Computed values

WZrS3Se in Pm, no. 6, uniaxial strain ε = +3% along [001]
functional: TM
calculated E_gap: 0.00 eV

BiBaO3 in Pm-3m, no. 221, at 2 GPa
functional: HSE06
calculated E_gap: 0.00 eV

SnY3Mg2 in P-3m1, no. 164, +2.4% equibiaxial strain in (0001), other strain components zero
functional: HSE06
calculated E_gap: 0.00 eV

CuAgSO4 in I-4, no. 82
functional: HSE06
calculated E_gap: 2.15 eV

Na2SiSe3 in P21/c, no. 14
functional: HSEsol
calculated E_gap: 2.93 eV

Al3B3N3SbP2 in P31m, no. 157, +1.5% equibiaxial strain in (0001), other strain components zero
functional: GW (G0W0@HSE06)
calculated E_gap: 1.70 eV

ZnCaPH in P63mc, no. 186
functional: HSE06
calculated E_gap: 1.59 eV

MnCu2GeS4 in I-42m, no. 121, +2% equibiaxial strain in (001)
functional: LDA
calculated E_gap: 0.00 eV
measured: unstrained MnCu2GeS4 (orthorhombic wurtz-stannite, Pmn21): band gap = 2.21 eV (powder, diffuse reflectance UV-vis-NIR)

HfO2 in Pca21, -2.25% uniaxial strain along [001], other dimensions held
functional: HSE06
calculated E_gap: 6.17 eV
measured: unstrained HfO2 (phase not stated): band gap = 5.8 eV (approximate)

Bi2ScKO6 in R3, no. 146, ordered R3 structure with 38% unlike-atom pairs
functional: r²SCAN
calculated E_gap: 1.22 eV

AuPF6 in Fm-3m
functional: HSE06
calculated E_gap: 3.34 eV

CdPt6Sc in P4/mmm, no. 123
functional: PBEsol
calculated E_gap: 0.00 eV

PdNiK4S4 in C2/m, no. 12, -1.2% equibiaxial strain in (001)
functional: HSE06
calculated E_gap: 2.30 eV

Ca2In in Cmcm, at 4.5 GPa
functional: r2SCAN+D3(BJ)
calculated E_gap: 0.00 eV

InAu3Ni in I4mm, no. 107
functional: r²SCAN
calculated E_gap: 0.00 eV

BiSr2SbO2S3 in P1, no. 1
functional: HSE06
calculated E_gap: 1.87 eV

AgCoO2 in R-3m
functional: LDA
calculated E_gap: 0.00 eV

TaAlGe in I4mm, on the lattice of WAlGe
functional: MS-B86bl
calculated E_gap: 0.00 eV

Mo5Ni2 in C2/m, at 9 GPa
functional: HSE06
calculated E_gap: 0.00 eV

AlIn5P4Sb2 in P3m1, no. 156, at the lattice parameters of In5AlAs4Sb2
functional: HSE06
calculated E_gap: 0.00 eV

Ni3GeSi2 in Pmm2, no. 25, shear strain of +4.5% between the [001] and [100] directions
functional: LDA
calculated E_gap: 0.00 eV

AlO in Imm2, no. 44, -3% equibiaxial strain in (010)
functional: LDA
calculated E_gap: 2.09 eV

Pt7Mn in I4/mmm, no. 139
functional: OFR2
calculated E_gap: 0.00 eV

W2N3 in P63/mmc, +3.6% uniaxial strain along [0001]
functional: HSE06+D3(BJ)
calculated E_gap: 0.00 eV